According to PET-OMat-S (machine-learned potential), L12 NbZn3 (Pm-3m) (remark: without LO-TO splitting) has a highest optical phonon frequency at Γ of 234 cm⁻¹.

According to PET-OMAD-S (machine-learned potential), LiW6Se8 (R-3) (remark: without LO-TO splitting) has a highest optical phonon frequency at Γ of 394 cm⁻¹.

At the PET-OMAD-S (machine-learned potential) level, trigonal TiTa5C6 (P-3m1, trigonal) (remark: without LO-TO splitting) shows a highest optical phonon frequency at Γ of 702 cm⁻¹.

According to DFT (PBEsol), delta′-LiAl3 (Pm-3m) (+1.5% uniaxial strain along [111], other dimensions held) (remark: without LO-TO splitting) has a highest optical phonon frequency at Γ of 370 cm⁻¹.

At the DFT (PBEsol) level, L10 TiGa (+1.2% biaxial strain in the (001) plane) (remark: without LO-TO splitting) shows a highest optical phonon frequency at Γ of 270 cm⁻¹.

According to PET-OMat-S (machine-learned potential), tetragonal SbSe3 (P4/mmm, tetragonal) (+1.8% shear strain between [001] and [100]) (remark: without LO-TO splitting) has a highest optical phonon frequency at Γ of 108 cm⁻¹.

At the DFT (PBE) level, tetragonal Li2PdH4 (I4/mmm, tetragonal) (remark: without LO-TO splitting) shows a highest optical phonon frequency at Γ of 1871 cm⁻¹.

According to DFT (PBEsol), a two-dimensional structure of PbSe (+1% uniaxial strain in its plane, at right angles to a shortest lattice vector, other dimensions held) (remark: without LO-TO splitting) has a highest optical phonon frequency at Γ of 172 cm⁻¹.

In the lab, Cs2NaYCl6 (Fm-3m) shows a highest zone-centre phonon of 285 cm⁻¹ (Raman spectroscopy). At the DFT (PBEsol) level, cubic Cs2NaYCl6 (Fm-3m, cubic) (remark: without LO-TO splitting) shows a highest optical phonon frequency at Γ of 283 cm⁻¹.

According to PET-OMat-S (machine-learned potential), rhombohedral In5NSb4 (R3m, rhombohedral) (remark: without LO-TO splitting) has a highest optical phonon frequency at Γ of 462 cm⁻¹.

At the DFT (PBE) level, trigonal Cd2AsCl (P3m1, trigonal) (-1.2% biaxial strain in the (0001) plane) (remark: without LO-TO splitting) shows a highest optical phonon frequency at Γ of 214 cm⁻¹.

At the DFT (PBEsol) level, tetragonal Ca2CdH6 (I4/mmm, tetragonal) (remark: without LO-TO splitting) shows a highest optical phonon frequency at Γ of 1376 cm⁻¹.

According to Stillinger-Weber (force field), a two-dimensional structure of WSSe (remark: without LO-TO splitting) has a highest optical phonon frequency at Γ of 483 cm⁻¹.

As measured, SiC (3C (zinc blende), F-43m) has a highest zone-centre phonon of 797.5 cm⁻¹ (292 K, FTIR reflectance). According to DFT (PBEsol), 2H-SiC (P63mc) (remark: without LO-TO splitting) has a highest optical phonon frequency at Γ of 826 cm⁻¹.

At the AM05 level, Pb2AlTaO6 (Fm-3m) (remark: without LO-TO splitting) shows a highest optical phonon frequency at Γ of 819 cm⁻¹.

At the BLYP level, trigonal InScN2 (P3m1, trigonal) (remark: without LO-TO splitting) shows a highest optical phonon frequency at Γ of 543 cm⁻¹.